PBEsol+D3(BJ) predicts that Ca1 Cs1 H4 Rb1 in I4mm, tetragonal has a V/N of 20.3 Å³ per atom.
DFT-PBEsol predicts that Cd4BeSe2Te3 in Imm2 has a V/N of 29.1 Å³ per atom.
DFT-r2SCAN gives Ga1 Mg1 Y1 Zn1 in F$\bar{4}$3m, cubic a V/N of 20.0 Å³ per atom.
SOGGA predicts that In4AsPSb2 in I-4 has a V/N of 30.1 Å³ per atom.
HSEsol predicts that Au1 C2 Li1 in P$\bar{6}$m2, hexagonal has a V/N of 15.9 Å³ per atom.
SevenNet-l3i5 (machine-learned potential) predicts that O6 Sc2 Sr3 in I4/mmm, tetragonal has a V/N of 15.4 Å³ per atom.
MACE-MPA-0 (machine-learned potential) gives GdCuO2 in P63/mmc (-1% biaxial strain in the (0001) plane) a V/N of 16.2 Å³ per atom.
PET-MAD-S 1.6 (machine-learned potential) predicts that Ag1 In2 Zn1 in P4mm, tetragonal has a V/N of 20.5 Å³ per atom.
DFT-HSE06 gives Cd2 In1 Mg1 Pd6 Si2 in R3m, rhombohedral a V/N of 16.4 Å³ per atom.
BEEF-vdW predicts that L12 CrPt$_3$ in Pm$\bar{3}$m, cubic (+0.75% (001) biaxial strain) has a V/N of 15.4 Å³ per atom. Experiment gives unstrained CrPt3 (Pm-3m) a volume of 14.52 Å³/atom (diffraction).
DFT-PBEsol predicts that YScAuAg in F-43m has a V/N of 20.9 Å³ per atom.
DFT-HSE06 predicts that CaMgAg4Se8 in I-4 has a V/N of 23.7 Å³ per atom.
r²SCAN+D3(BJ) predicts that Al2 In2 Sb5 Tl1 in Imm2, orthorhombic (6 GPa) has a V/N of 29.5 Å³ per atom.
DFT-PBEsol predicts that Rh2 Sc3 Ti1 in P4mm, tetragonal has a V/N of 17.8 Å³ per atom.
MACE-MPA-0 (machine-learned potential) predicts that Ga1 Hf1 Nb1 Ti1 in P4mm, tetragonal has a V/N of 18.2 Å³ per atom.
HSE06+D3(BJ) gives In2 S1 Se2 in Cm, monoclinic a V/N of 25.0 Å³ per atom.
DFT-HSE06 predicts that ordered Cu$_2$SnSTe$_{0.5}$Se$_{1.5}$ in P1, triclinic has a V/N of 23.3 Å³ per atom.
rMS-RPBEl gives ordered AuAlSe$_{0.5}$S$_{1.5}$ in P1, triclinic a V/N of 20.0 Å³ per atom.
PET-OMAD-S (machine-learned potential) gives Al1 Au1 Zr1 in P6$_3$/mmc, hexagonal (uniaxially strained by +3% along [11$\bar{2}$0]) a V/N of 18.0 Å³ per atom.
SevenNet-0 (machine-learned potential) gives Ag1 Au1 Ba2 Sb2 in Pc, monoclinic a V/N of 32.7 Å³ per atom.
DFT-r2SCAN gives Cd1 Cl1 I3 Rb2 in Immm, orthorhombic a V/N of 41.3 Å³ per atom.
DFT (LDA) gives Hf3NbCN3 in P4/mmm a V/N of 11.1 Å³ per atom.
MACE-MPA-0 (machine-learned potential) gives chalcopyrite silver indium telluride a V/N of 35.1 Å³ per atom. In the lab, AgInTe2 (I-42d) shows a volume of 33.02 Å³/atom (diffraction).
r²SCAN+D3(BJ) gives ordered AuAlSe$_{1.5}$Te$_{0.5}$ in C2, monoclinic a V/N of 25.1 Å³ per atom.
MACE-MPA-0 (machine-learned potential) gives In4NAs3 in P3m1 (at 4.5 GPa) a V/N of 24.3 Å³ per atom.
DFT (LDA) predicts that Au1 Cu1 Sn1 in I4/mmm, tetragonal has a V/N of 17.4 Å³ per atom.
HSE06+D3(BJ) predicts that SO3 in P21/c (+1.5% biaxial strain in the (001) plane) has a V/N of 13.6 Å³ per atom. Experiment gives unstrained SO3 (P21/c) a volume of 13.78 Å³/atom (diffraction).
rMS-RPBEl gives ordered In$_{0.5}$Al$_{0.25}$Ga$_{0.25}$S in I$\bar{4}$2m, tetragonal a V/N of 24.0 Å³ per atom.
DFT-PBEsol gives Al5N2PAs2 in R3m (at 4 GPa) a V/N of 16.2 Å³ per atom.
rVV10 gives Ag1 Au1 N4 Te2 in P$\bar{1}$, triclinic (uniaxially strained by +0.75% along [010]) a V/N of 26.4 Å³ per atom.
DFT-HSE06 gives Au1 Mo1 Ru1 in Fmm2, orthorhombic a V/N of 15.5 Å³ per atom.
r²SCAN+SOC predicts that F6 In2 Zr1 in C2/m, monoclinic (uniaxially strained by -2% along [100]) has a V/N of 19.1 Å³ per atom.